Computed values

Kr (krypton) in P6₃/mmc / CHGNet 0.3.0+D3(BJ) (machine-learned potential) / volume per atom 54.9 Å3/atom
Cd4SSe2Te in P-4m2, -1% uniaxial strain along [001] / Stillinger-Weber (force field) / volume per atom 28.3 Å3/atom
Cd3Zn3S2Te4 in P3m1 / hybrid DFT (HSE06) / volume per atom 28.8 Å3/atom
HgSn₃Pb₂Te₆ in C2/m / DFT (PBEsol) / volume per atom 31.2 Å3/atom
NiCoRh₄Zr₂ in Cmmm / DFT (PBEsol) / volume per atom 14.1 Å3/atom
VTaNb₃N₅ in Cm, ε_biax = +1% in the (001) plane / DFT (PBEsol) / volume per atom 10.4 Å3/atom
Sn₂SO₅ in P4̄2₁c / SevenNet-0 (machine-learned potential) / volume per atom 18.1 Å3/atom
TiO₂ (titanium dioxide) in P6₃/mmc / hybrid DFT (HSE06) / volume per atom 24.0 Å3/atom; vs observed: TiO2 (P42/mnm): volume 10.39 Å³/atom (300 K, diffraction)